Relaxed structures from a DFT study of C on O's site in SrBi2Ta2O9 (Cmc21)

They can include metastable forms and reference structures, such as a clean host or a free molecule. Learned potentials proposed many of the starting structures, and made any amorphous part.

A periodic cell (Bi16CO71Sr8Ta16, charge -1, atomic moments summing to 0.6 μB), relaxed in r2SCAN with forces of up to 0.11 eV/Å left:
112
Lattice="0 0 -11.1166 0 11.1055 -5.5583 12.5713 -2.7764 0" pbc="T T T"
O 10.506 8.421 -15.532
O 1.728 8.426 -15.381
O 6.27 8.405 -15.14
O 12.558 3.916 -14.095
O 8.635 4.576 -14.078
O 3.959 7.293 -14.088
Ta 10.483 4.18 -14.006
Ta 2.115 6.949 -14.02
Sr 0.005 9.738 -13.991
Bi 5.037 3.979 -13.516
Bi 7.56 6.746 -13.52
Bi 5.027 9.52 -13.531
O 10.444 2.671 -12.77
O 2.095 5.442 -12.784
O 10.471 8.236 -12.771
O 1.702 2.685 -12.599
O 10.893 5.491 -12.615
O 1.694 8.263 -12.623
O 6.31 2.725 -12.322
O 6.269 5.476 -12.308
O 6.315 8.239 -12.336
O 8.639 6.575 -11.356
O 8.608 0.998 -11.314
O 12.549 1.629 -11.317
O 3.937 3.794 -11.313
O 3.951 9.325 -11.324
O 0.018 9.986 -11.331
Sr 0.006 1.38 -11.185
Ta 10.458 1.376 -11.232
Ta 2.093 4.153 -11.235
Sr 0.005 6.926 -11.212
Ta 10.478 6.935 -11.241
Ta 2.107 9.701 -11.24
Bi 7.478 -1.219 -10.77
Bi 5.06 7.096 -10.772
Bi 7.503 4.267 -10.744
Bi 4.835 1.493 -10.564
C 2.51 0.225 -10.109
O 10.412 2.869 -9.995
O 2.097 5.661 -10.015
O 10.472 8.416 -9.98
O 1.695 8.396 -9.857
O 10.875 0.059 -9.832
O 1.694 2.879 -9.818
O 10.886 5.616 -9.849
O 6.29 5.65 -9.555
O 6.322 8.396 -9.568
O 6.196 0.046 -9.502
O 6.319 2.887 -9.47
O 12.548 3.879 -8.582
O 3.947 7.305 -8.554
Ta 10.457 -1.366 -8.452
O 8.62 -1.024 -8.543
O 0.047 1.157 -8.503
Ta 2.127 1.398 -8.451
Ta 10.486 4.176 -8.46
O 8.64 4.566 -8.535
Ta 2.098 6.944 -8.467
O 4.005 1.945 -8.414
Sr 0.004 4.16 -8.408
Sr 0.001 9.737 -8.437
Bi 5.053 4.008 -7.963
Bi 7.585 6.753 -7.992
Bi 5.007 9.49 -7.981
Bi 7.513 1.23 -7.948
O 2.173 -0.119 -7.256
O 10.447 2.677 -7.214
O 2.104 5.463 -7.208
O 10.486 8.226 -7.207
O 10.872 -0.065 -7.055
O 10.899 5.488 -7.061
O 1.604 8.228 -7.133
O 1.672 2.778 -7.012
O 6.239 -0.078 -6.759
O 6.333 8.218 -6.793
O 6.327 2.71 -6.727
O 6.335 5.477 -6.75
O 3.942 9.1 -5.93
O 8.616 1.009 -5.796
O 8.654 6.576 -5.758
Ta 10.469 1.392 -5.671
O 12.532 1.655 -5.713
O 3.968 3.833 -5.718
Ta 2.12 4.152 -5.678
Ta 10.495 6.931 -5.676
Ta 2.134 9.681 -5.71
O 0.039 9.967 -5.741
Sr 0 1.401 -5.643
Sr 0.012 6.933 -5.64
Bi 7.532 -1.204 -5.185
Bi 5.04 1.563 -5.189
Bi 7.56 4.326 -5.174
Bi 5.052 7.061 -5.24
O 2.126 0.125 -4.474
O 10.405 2.882 -4.424
O 2.086 5.689 -4.442
O 10.845 0.061 -4.275
O 1.702 2.866 -4.259
O 10.889 5.611 -4.284
O 6.262 0.095 -3.998
O 6.317 2.853 -3.976
O 6.291 5.612 -3.97
O 8.613 -1.059 -2.989
O 0.009 1.154 -2.986
O 3.951 1.78 -2.992
Ta 10.461 -1.374 -2.894
Ta 2.104 1.397 -2.905
Sr 12.57 1.39 -2.866
Bi 7.475 1.233 -2.356
O 2.133 -0.149 -1.727
O 10.861 -0.074 -1.495
O 6.205 -0.112 -1.193

A periodic cell (Bi16CO71Sr8Ta16, charge +1, atomic moments summing to 0.6 μB), relaxed in r2SCAN with forces of up to 0.61 eV/Å left:
112
Lattice="0 0 -11.1166 0 11.1055 -5.5583 12.5713 -2.7764 0" pbc="T T T"
O 3.627 10.196 -16.003
O 10.427 8.378 -15.501
O 6.268 8.405 -15.16
O 12.548 3.912 -14.076
O 8.616 4.542 -14.146
O 3.943 7.304 -14.092
Ta 10.471 4.165 -14.034
Ta 2.105 6.928 -14.04
Sr 12.543 6.927 -13.985
Bi 5.046 9.523 -13.553
Bi 5.04 3.953 -13.521
Bi 7.574 6.749 -13.516
O 1.696 2.734 -12.659
O 10.431 2.712 -12.727
O 2.081 5.493 -12.713
O 10.853 5.501 -12.652
O 1.695 8.296 -12.662
O 10.503 8.262 -12.735
O 6.322 2.691 -12.315
O 6.289 5.441 -12.348
O 6.337 8.233 -12.342
O 8.615 6.574 -11.381
Sr 12.513 -1.338 -11.262
O 8.595 1.01 -11.349
O 12.541 1.596 -11.3
O 3.956 3.807 -11.334
Ta 2.095 4.111 -11.278
Sr 12.561 4.135 -11.255
Ta 10.473 6.923 -11.252
O 12.558 7.152 -11.281
O 3.96 9.306 -11.295
Ta 2.114 9.674 -11.261
Ta 10.448 1.385 -11.24
Bi 7.481 -1.228 -10.801
Bi 7.552 4.345 -10.754
Bi 5.037 7.093 -10.809
Bi 4.999 1.619 -10.655
O 10.844 0.03 -9.861
O 1.72 2.761 -9.907
O 10.429 2.836 -9.932
O 2.065 5.556 -9.942
O 10.849 5.562 -9.878
O 1.678 8.322 -9.878
O 10.456 8.352 -9.931
C 2.743 -0.091 -9.849
O 6.308 5.691 -9.582
O 6.299 8.432 -9.585
O 6.269 0.089 -9.539
O 6.328 2.916 -9.521
O 0.072 1.108 -8.597
Sr 12.536 6.948 -8.558
O 3.952 7.277 -8.645
Ta 10.445 -1.377 -8.477
O 8.614 -1.021 -8.494
Ta 2.133 1.358 -8.507
O 12.568 3.927 -8.484
Sr 0.019 4.149 -8.465
O 8.627 4.607 -8.487
Ta 2.122 6.896 -8.526
O 4.003 1.971 -8.448
Ta 10.468 4.183 -8.449
Bi 5.101 9.61 -8.182
Bi 7.551 1.214 -7.979
Bi 4.989 3.967 -7.965
Bi 7.501 6.777 -7.994
O 10.451 2.708 -7.162
O 2.13 5.499 -7.152
O 10.474 8.254 -7.155
O 10.91 -0.06 -7.098
O 2.099 -0.036 -7.094
O 1.733 2.75 -7.07
O 10.905 5.542 -7.065
O 1.781 8.283 -7.102
O 6.274 -0.069 -6.767
O 6.324 2.717 -6.757
O 6.203 8.295 -6.789
O 6.257 5.53 -6.711
O 8.628 0.966 -5.787
Ta 1.852 9.658 -5.754
Ta 10.484 1.345 -5.694
Sr 0.027 1.357 -5.701
O 12.568 1.595 -5.74
O 3.982 3.793 -5.74
Ta 2.116 4.115 -5.704
Sr 12.547 4.068 -5.69
O 8.566 6.59 -5.732
Ta 10.382 6.92 -5.68
O 0.007 10.045 -5.645
Bi 7.571 -1.197 -5.252
Bi 5.034 1.57 -5.231
Bi 7.54 4.282 -5.206
Bi 5.095 6.973 -5.216
O 10.46 2.806 -4.395
O 2.09 5.58 -4.371
O 1.666 8.312 -4.351
O 2.098 -0.009 -4.33
O 10.865 0.001 -4.315
O 1.711 2.781 -4.306
O 10.875 5.581 -4.33
O 6.244 0.032 -3.994
O 6.32 2.829 -3.998
O 6.253 5.601 -4.004
O 12.569 -1.639 -2.951
O 8.607 -1.041 -3.002
O 3.953 1.736 -2.997
Ta 10.454 -1.383 -2.906
Ta 2.102 1.38 -2.927
Sr 12.564 1.381 -2.913
Bi 7.546 1.225 -2.374
O 2.105 -0.06 -1.559
O 10.833 -0.037 -1.532
O 6.242 -0.112 -1.251

A periodic cell (Bi16CO71Sr8Ta16, charge +3, atomic moments summing to 0.7 μB), relaxed in r2SCAN with forces of up to 0.83 eV/Å left:
112
Lattice="0 0 -11.1166 0 11.1055 -5.5583 12.5713 -2.7764 0" pbc="T T T"
O 3.783 10.169 -16.148
O 10.339 8.365 -15.454
O 1.743 8.336 -15.424
O 6.328 8.408 -15.141
O 8.605 4.494 -14.179
O 12.555 3.969 -14.098
O 3.981 7.257 -14.073
Ta 10.473 4.153 -14.026
Ta 2.115 6.966 -14.002
Sr 12.498 6.846 -13.936
Bi 5.059 4.022 -13.561
Bi 7.602 6.76 -13.489
Bi 5.09 9.491 -13.514
O 10.508 2.739 -12.681
O 2.03 5.538 -12.65
O 10.494 8.277 -12.699
O 1.695 2.775 -12.646
O 10.807 5.504 -12.636
O 1.701 8.313 -12.635
O 6.436 2.746 -12.427
O 6.298 5.464 -12.333
O 6.365 8.229 -12.306
O 8.598 1.065 -11.393
O 3.987 3.856 -11.431
Sr 12.493 -1.286 -11.316
Ta 2.134 4.14 -11.271
O 8.594 6.563 -11.323
O 12.539 7.137 -11.251
O 3.964 9.329 -11.307
Ta 10.441 1.396 -11.214
O 12.562 1.54 -11.193
Sr 12.565 4.124 -11.23
Ta 10.465 6.924 -11.223
Ta 2.106 9.676 -11.214
Bi 5.224 1.573 -11.018
Bi 7.514 -1.247 -10.848
Bi 5.004 7.106 -10.783
Bi 7.569 4.361 -10.748
C 3.043 -0.142 -9.864
O 1.865 2.703 -9.863
O 10.451 2.826 -9.876
O 2.098 5.53 -9.869
O 10.836 5.561 -9.856
O 1.698 8.323 -9.868
O 10.446 8.351 -9.892
O 10.776 0.001 -9.838
O 6.343 0.13 -9.653
O 6.269 2.873 -9.567
O 6.31 8.421 -9.584
O 6.253 5.637 -9.526
O 3.646 0.709 -9.08
O 0.021 1.037 -8.684
O 3.961 7.303 -8.609
Ta 10.326 -1.372 -8.45
Sr 12.526 1.474 -8.483
O 8.61 4.602 -8.474
O 0.012 6.754 -8.461
Ta 2.116 6.916 -8.487
Sr 12.545 6.958 -8.54
O 8.525 -1.052 -8.414
Ta 1.818 1.416 -8.389
Ta 10.454 4.214 -8.422
Bi 5.109 9.612 -8.205
Bi 7.504 1.27 -8.061
Bi 5.08 4.142 -7.994
Bi 7.512 6.83 -8.001
O 10.924 -0.067 -7.099
O 2.009 -0.026 -7.101
O 1.682 2.737 -7.103
O 10.485 2.737 -7.125
O 2.11 5.532 -7.096
O 10.487 8.291 -7.101
O 1.786 8.353 -7.064
O 10.906 5.574 -7.047
O 6.269 -0.051 -6.813
O 6.243 2.698 -6.85
O 6.217 5.532 -6.778
O 6.235 8.339 -6.775
O 8.624 0.985 -5.768
O 3.946 3.778 -5.788
O 8.534 6.59 -5.782
Ta 10.474 1.344 -5.694
Sr 12.544 4.089 -5.668
O 0.017 4.362 -5.722
Ta 10.345 6.932 -5.657
Ta 1.835 9.694 -5.721
Sr 12.54 -1.427 -5.567
Ta 2.1 4.185 -5.638
O 0.015 10.073 -5.551
Bi 7.582 -1.169 -5.306
Bi 5.007 1.606 -5.21
Bi 7.576 4.285 -5.186
Bi 5.096 7.023 -5.148
O 10.475 2.782 -4.362
O 2.094 -0.006 -4.309
O 10.845 0.004 -4.302
O 1.722 2.771 -4.307
O 2.114 5.565 -4.307
O 10.834 5.584 -4.321
O 6.258 0.038 -4.022
O 6.337 2.836 -4.048
O 6.285 5.617 -4.024
O 8.593 -1.019 -2.969
O 3.979 1.749 -2.971
O 12.554 -1.614 -2.931
Ta 10.448 -1.37 -2.885
Ta 2.12 1.407 -2.902
Sr 12.567 1.4 -2.892
Bi 7.655 1.207 -2.502
O 2.08 0.014 -1.501
O 10.82 -0.003 -1.526
O 6.303 -0.048 -1.297

A periodic cell (Bi16CO71Sr8Ta16, charge +6), relaxed in r2SCAN with forces of up to 0.63 eV/Å left:
112
Lattice="0 0 -11.1166 0 11.1055 -5.5583 12.5713 -2.7764 0" pbc="T T T"
O 3.856 10.182 -16.224
O 10.545 8.31 -15.429
O 1.966 10.633 -15.253
O 6.301 8.382 -15.163
O 3.614 7.715 -14.511
O 0.217 7.03 -14.332
Ta 10.351 4.156 -14.014
O 8.538 4.33 -14.02
Ta 2.063 6.835 -13.878
Sr 12.42 6.868 -13.883
Bi 5.048 3.991 -13.611
Bi 7.549 6.751 -13.535
Bi 5.16 9.52 -13.503
O 10.737 2.762 -12.657
O 2.118 5.344 -12.746
O 10.478 8.257 -12.667
O 10.814 5.471 -12.633
O 1.727 2.58 -12.546
O 6.429 2.739 -12.451
O 1.734 8.195 -12.516
O 6.249 5.452 -12.368
O 6.364 8.196 -12.337
O 8.626 1.173 -11.431
O 3.991 3.776 -11.392
Sr 12.408 -1.382 -11.263
O 8.562 6.528 -11.35
Ta 10.459 1.378 -11.22
Ta 2.136 3.991 -11.209
O 0.065 4.221 -11.17
Ta 10.417 6.889 -11.224
O 12.519 7.064 -11.223
O 3.972 9.332 -11.248
Ta 2.119 9.639 -11.16
Bi 5.233 1.574 -11.058
Sr 12.505 4.112 -11.116
Bi 7.493 -1.292 -10.859
Bi 7.546 4.354 -10.836
Bi 4.997 7.087 -10.766
O 2.105 5.554 -9.979
O 10.435 8.289 -9.851
C 3.25 -0.243 -9.763
O 10.751 -0.03 -9.843
O 1.936 2.619 -9.782
O 10.543 2.773 -9.833
O 10.749 5.5 -9.846
O 6.355 0.117 -9.663
O 1.737 8.393 -9.699
O 6.277 2.834 -9.572
O 6.338 8.388 -9.592
O 6.239 5.603 -9.548
O 3.718 0.672 -9.034
O 3.987 7.22 -8.653
Sr 12.389 6.923 -8.57
O 8.502 -1.155 -8.47
O -0.001 1.123 -8.524
O 8.521 4.436 -8.48
Ta 2.146 6.813 -8.522
Ta 10.306 -1.394 -8.441
Sr 12.472 1.446 -8.428
Ta 10.34 4.169 -8.419
O 0.081 6.791 -8.376
Ta 1.801 1.394 -8.254
Bi 5.142 9.652 -8.256
Bi 7.5 1.296 -8.118
Bi 5.091 4.14 -8.08
Bi 7.468 6.876 -8.045
O 2.178 5.316 -7.258
O 2.017 -0.118 -7.094
O 10.829 -0.072 -7.074
O 10.481 2.735 -7.069
O 10.737 5.552 -7.056
O 1.724 2.658 -6.959
O 10.553 8.285 -7.047
O 6.32 -0.025 -6.818
O 6.278 2.741 -6.843
O 6.217 5.514 -6.817
O 6.238 8.34 -6.816
O 2.118 7.958 -6.729
Ta 1.957 9.624 -5.994
Ta 10.459 1.328 -5.657
O 3.944 3.73 -5.696
Sr 12.405 4.075 -5.734
O 0.036 4.345 -5.734
O 8.455 6.727 -5.734
Ta 10.263 6.9 -5.654
O 0.141 9.68 -5.696
Sr 12.473 -1.469 -5.561
O 8.616 1.014 -5.642
Ta 2.127 4.237 -5.642
Bi 7.622 -1.146 -5.312
Bi 7.442 4.245 -5.302
Bi 4.985 1.584 -5.243
Bi 5.05 7.03 -5.224
O 2.069 0.069 -4.397
O 2.158 5.683 -4.415
O 10.853 -0.038 -4.279
O 10.584 2.748 -4.278
O 10.696 5.543 -4.297
O 1.692 2.857 -4.233
O 6.305 2.812 -4.066
O 6.267 0.017 -4.037
O 6.206 5.591 -4.035
O 8.588 -1.063 -2.96
Ta 2.081 1.46 -3.004
O 3.956 1.701 -3.002
Ta 10.429 -1.398 -2.871
O -0.001 1.126 -2.917
Sr 12.504 1.366 -2.876
Bi 7.656 1.218 -2.531
O 2.105 -0.238 -1.726
O 10.821 -0.026 -1.514
O 6.318 -0.047 -1.32

A periodic cell (Bi16CO71Sr8Ta16, charge +5, atomic moments summing to 0.8 μB), relaxed in r2SCAN with forces of up to 0.90 eV/Å left:
112
Lattice="0 0 -11.1166 0 11.1055 -5.5583 12.5713 -2.7764 0" pbc="T T T"
O 1.565 8.278 -15.362
O 10.731 8.356 -15.334
O 6.204 8.442 -15.201
O 3.884 7.278 -14.189
O 8.586 4.528 -14.141
Ta 10.426 4.171 -13.98
O 12.56 3.925 -13.936
Ta 2.073 6.851 -13.892
Sr 12.484 6.866 -13.821
Bi 5.046 4.014 -13.585
Bi 5.061 9.618 -13.621
Bi 7.518 6.813 -13.537
O 10.667 8.342 -12.659
O 10.429 2.746 -12.623
O 1.707 2.76 -12.613
O 2.168 5.484 -12.56
O 10.763 5.515 -12.595
O 1.755 8.298 -12.593
O 6.375 2.755 -12.373
O 6.264 8.289 -12.389
O 6.252 5.506 -12.335
O 8.571 6.701 -11.373
Sr 12.46 -1.351 -11.279
O 8.574 1.033 -11.322
Ta 10.405 1.383 -11.197
O 12.55 1.555 -11.223
O 3.912 3.674 -11.164
Sr 12.505 4.14 -11.178
Ta 10.443 6.934 -11.191
O 12.524 7.082 -11.195
O 3.943 9.404 -11.227
Ta 2.098 9.695 -11.183
Ta 2.062 4.081 -11.149
Bi 7.415 -1.252 -10.938
Bi 5.006 7.111 -10.854
Bi 5.217 1.716 -10.827
Bi 7.604 4.45 -10.769
O 10.804 -0.05 -9.789
O 1.593 2.678 -9.778
O 10.481 2.785 -9.82
O 2.017 5.525 -9.795
O 10.737 5.551 -9.84
O 1.684 8.321 -9.838
O 10.477 8.336 -9.822
O 1.619 0.002 -9.713
O 6.272 0.093 -9.607
O 6.261 5.692 -9.556
O 6.335 8.395 -9.635
O 6.413 2.954 -9.497
O 4.044 1.589 -8.551
O 3.955 7.298 -8.631
O 8.547 4.545 -8.507
Sr 12.471 6.887 -8.51
Ta 2.123 6.971 -8.467
Ta 10.22 -1.371 -8.425
O 8.43 -1.219 -8.385
Ta 2.253 1.402 -8.415
Sr 12.503 1.493 -8.444
Ta 10.381 4.188 -8.393
O 12.549 4.083 -8.344
Bi 5.111 9.59 -8.31
Bi 7.496 1.313 -8.006
Bi 5.089 4.104 -7.995
Bi 7.462 6.852 -8.031
O 10.9 -0.095 -7.113
O 1.614 2.707 -7.126
O 10.43 2.733 -7.077
O 2.089 5.585 -7.055
O 1.897 0.023 -7.044
O 10.681 5.566 -6.992
O 10.347 8.338 -7.002
O 1.935 8.428 -7.005
O 6.251 -0.048 -6.828
O 6.309 2.738 -6.781
O 6.24 5.538 -6.758
O 6.198 8.337 -6.838
O 12.532 7.177 -5.924
O 8.62 0.959 -5.784
O 12.537 1.573 -5.759
O 3.883 3.751 -5.779
Sr 12.437 4.057 -5.678
Ta 2.051 4.196 -5.709
Sr 12.506 -1.454 -5.59
Ta 10.466 1.331 -5.648
Ta 10.32 6.935 -5.597
O 8.504 6.7 -5.508
Ta 1.707 9.585 -5.506
O 3.83 10.108 -5.49
Bi 7.55 -1.175 -5.362
Bi 5.005 1.605 -5.225
Bi 7.542 4.335 -5.182
Bi 5.01 7.002 -5.178
O 10.863 -0.029 -4.268
O 1.613 2.776 -4.323
O 10.484 2.759 -4.305
O 2.026 5.507 -4.275
O 10.891 5.572 -4.271
O 2.062 -0.045 -4.178
O 6.275 0.056 -4.051
O 6.294 2.878 -4.008
O 6.187 5.609 -3.998
Ta 2.053 1.533 -2.987
O 3.925 1.816 -3.046
O 8.566 -1.019 -2.945
Ta 10.385 -1.382 -2.835
O 0.042 1.079 -2.76
Sr 12.491 1.409 -2.841
Bi 7.591 1.211 -2.478
O 10.804 -0.001 -1.498
O 6.251 -0.048 -1.314
O 2.511 0.134 -1.27
C 3.633 0.033 -0.62

A periodic cell (Bi16CO71Sr8Ta16, charge -2), relaxed in r2SCAN with forces of up to 0.37 eV/Å left:
112
Lattice="0 0 -11.1166 0 11.1055 -5.5583 12.5713 -2.7764 0" pbc="T T T"
O 10.278 8.435 -15.585
O 1.723 8.405 -15.387
O 6.309 8.41 -15.113
O 8.621 4.552 -14.078
O 0 6.716 -14.087
O 3.959 7.316 -14.071
Ta 10.46 4.172 -14.009
Ta 2.116 6.949 -14.008
Sr 0.004 9.646 -13.955
Bi 5.034 3.986 -13.531
Bi 7.555 6.754 -13.537
Bi 5.024 9.517 -13.523
O 10.46 2.672 -12.784
O 2.1 5.444 -12.789
O 10.303 8.164 -12.778
O 1.71 2.708 -12.605
O 10.873 5.466 -12.589
O 1.703 8.239 -12.588
O 6.309 2.711 -12.34
O 6.277 5.463 -12.34
O 6.311 8.229 -12.329
O 3.971 3.829 -11.359
O 0.006 10.001 -11.352
O 8.589 1.048 -11.335
O 12.565 1.625 -11.306
O 8.618 6.525 -11.283
O 3.957 9.287 -11.288
Sr 12.567 -1.358 -11.2
Ta 10.452 1.383 -11.216
Ta 2.114 4.159 -11.22
Sr 0.001 6.92 -11.195
Ta 10.46 6.93 -11.236
Ta 2.111 9.709 -11.235
Bi 7.531 4.327 -10.769
Bi 7.61 -1.182 -10.65
Bi 5.027 7.112 -10.744
Bi 4.938 1.582 -10.639
O 2.3 0.109 -10.029
O 10.439 2.905 -10.005
O 2.12 5.68 -10.009
O 10.476 8.431 -9.992
O 10.786 0.104 -9.843
O 1.787 2.88 -9.843
O 10.909 5.625 -9.823
O 1.664 8.403 -9.822
O 6.305 2.894 -9.563
O 6.277 5.645 -9.563
O 6.306 8.422 -9.563
O 6.229 0.099 -9.544
O 8.554 -0.896 -8.596
O 4.013 1.868 -8.594
O 3.932 7.319 -8.567
C -0.001 1.156 -8.509
O 8.642 4.562 -8.537
O 0 6.649 -8.538
Ta 2.087 6.96 -8.451
Ta 10.582 -1.435 -8.438
Ta 1.985 1.343 -8.436
Sr 0.001 4.101 -8.403
Ta 10.487 4.185 -8.448
Sr 0.002 9.752 -8.414
Bi 7.587 1.125 -7.988
Bi 4.98 3.896 -7.998
Bi 7.544 6.744 -7.989
Bi 5.052 9.562 -7.956
O 2.272 -0.17 -7.22
O 10.441 2.679 -7.204
O 2.127 5.454 -7.204
O 10.475 8.217 -7.226
O 10.924 5.485 -7.054
O 1.662 8.258 -7.054
O 10.755 -0.065 -7.005
O 1.82 2.712 -7.002
O 6.257 -0.095 -6.766
O 6.294 2.699 -6.75
O 6.277 5.463 -6.764
O 6.289 8.193 -6.803
O 12.566 1.61 -5.763
O 8.636 6.506 -5.822
O 3.951 9.286 -5.822
O 8.583 1.05 -5.718
Ta 10.441 1.375 -5.677
O 3.982 3.834 -5.689
Ta 2.13 4.152 -5.673
Ta 10.46 6.942 -5.669
Ta 2.118 9.721 -5.668
O 0.008 10.008 -5.689
Sr 0 1.427 -5.637
Sr 0.004 6.916 -5.629
Bi 7.517 4.311 -5.251
Bi 7.536 -1.21 -5.188
Bi 5.04 1.567 -5.216
Bi 5.075 7.092 -5.24
O 2.111 0.106 -4.434
O 10.469 2.889 -4.426
O 2.094 5.67 -4.428
O 10.861 0.082 -4.256
O 1.702 2.86 -4.253
O 10.862 5.627 -4.272
O 6.258 0.09 -4.01
O 6.301 2.858 -3.997
O 6.301 5.641 -4.006
O 8.619 -1.04 -3.012
O 0.001 1.161 -2.962
O 3.949 1.77 -2.986
Ta 10.465 -1.37 -2.895
Ta 2.104 1.41 -2.894
Sr 12.567 1.407 -2.857
Bi 7.511 1.225 -2.384
O 2.11 -0.115 -1.672
O 10.844 -0.066 -1.492
O 6.276 -0.108 -1.232

A periodic cell (Bi16CO71Sr8Ta16, atomic moments summing to 1.1 μB), relaxed in r2SCAN with forces of up to 0.10 eV/Å left:
112
Lattice="0 0 -11.1166 0 11.1055 -5.5583 12.5713 -2.7764 0" pbc="T T T"
O 10.379 8.412 -15.523
O 1.712 8.381 -15.392
O 6.293 8.423 -15.122
O 12.569 3.93 -14.085
O 8.621 4.548 -14.091
O 3.955 7.305 -14.09
Ta 10.463 4.165 -14.002
Ta 2.109 6.941 -14.003
Sr 0.001 9.648 -13.977
Bi 5.042 4.008 -13.538
Bi 7.546 6.762 -13.539
Bi 5.027 9.528 -13.535
O 10.467 2.676 -12.75
O 2.093 5.451 -12.753
O 10.388 8.214 -12.761
O 1.716 2.711 -12.608
O 10.875 5.479 -12.604
O 1.698 8.255 -12.606
O 6.318 2.704 -12.352
O 6.281 5.469 -12.338
O 6.302 8.238 -12.335
O 0.006 9.987 -11.352
O 8.599 1.027 -11.34
O 12.567 1.589 -11.278
O 3.968 3.824 -11.347
O 8.631 6.558 -11.314
O 3.944 9.309 -11.311
Sr 12.569 -1.373 -11.242
Ta 10.452 1.366 -11.213
Ta 2.112 4.143 -11.214
Sr 0.001 6.898 -11.201
Ta 10.479 6.914 -11.217
Ta 2.099 9.688 -11.216
Bi 7.518 -1.189 -10.76
Bi 5.031 1.601 -10.767
Bi 7.569 4.352 -10.758
Bi 5.031 7.112 -10.755
O 2.213 0.082 -9.965
O 10.449 2.87 -9.974
O 2.109 5.646 -9.974
O 10.48 8.409 -9.968
O 10.8 0.049 -9.826
O 1.77 2.824 -9.828
O 10.903 5.607 -9.833
O 1.671 8.384 -9.83
O 6.23 0.113 -9.576
O 6.326 2.899 -9.574
O 6.295 5.66 -9.56
O 6.297 8.426 -9.56
O 8.503 -0.955 -8.564
O 4.063 1.845 -8.56
O 8.641 4.571 -8.554
O 3.937 7.324 -8.555
C 0.003 1.208 -8.514
O 12.568 3.89 -8.519
Ta 10.359 -1.409 -8.431
Ta 2.215 1.365 -8.43
Sr 0.001 4.136 -8.423
Ta 10.481 4.17 -8.442
Ta 2.093 6.946 -8.443
Sr 0.002 9.742 -8.405
Bi 7.519 1.212 -7.997
Bi 5.045 4.003 -7.998
Bi 7.55 6.787 -7.987
Bi 5.026 9.554 -7.989
O 2.2 -0.118 -7.202
O 10.443 2.677 -7.193
O 2.117 5.451 -7.195
O 10.469 8.231 -7.193
O 10.896 5.489 -7.051
O 1.678 8.263 -7.052
O 10.801 -0.09 -7.042
O 1.766 2.684 -7.04
O 6.247 -0.077 -6.78
O 6.304 2.717 -6.771
O 6.291 5.484 -6.773
O 6.292 8.242 -6.789
O 8.602 1.019 -5.753
O 12.565 1.593 -5.771
O 8.627 6.551 -5.779
O 3.948 9.31 -5.792
Ta 10.452 1.37 -5.669
O 3.963 3.809 -5.749
Ta 2.113 4.147 -5.67
Ta 10.467 6.925 -5.669
Ta 2.11 9.701 -5.67
O 0.007 9.988 -5.699
Sr -0.001 1.4 -5.608
Sr 0.001 6.909 -5.634
Bi 7.527 -1.203 -5.206
Bi 5.034 1.583 -5.208
Bi 7.542 4.34 -5.217
Bi 5.043 7.11 -5.217
O 2.105 0.081 -4.412
O 10.462 2.857 -4.41
O 2.096 5.635 -4.412
O 10.86 0.057 -4.269
O 1.705 2.834 -4.27
O 10.865 5.603 -4.277
O 6.257 0.094 -4.007
O 6.31 2.869 -4.001
O 6.283 5.646 -4.001
O 8.612 -1.028 -2.996
O 0.002 1.159 -2.951
O 3.957 1.767 -2.99
Ta 10.458 -1.376 -2.891
Ta 2.114 1.403 -2.89
Sr 12.569 1.394 -2.853
Bi 7.53 1.228 -2.425
O 2.112 -0.098 -1.637
O 10.852 -0.065 -1.493
O 6.252 -0.076 -1.237
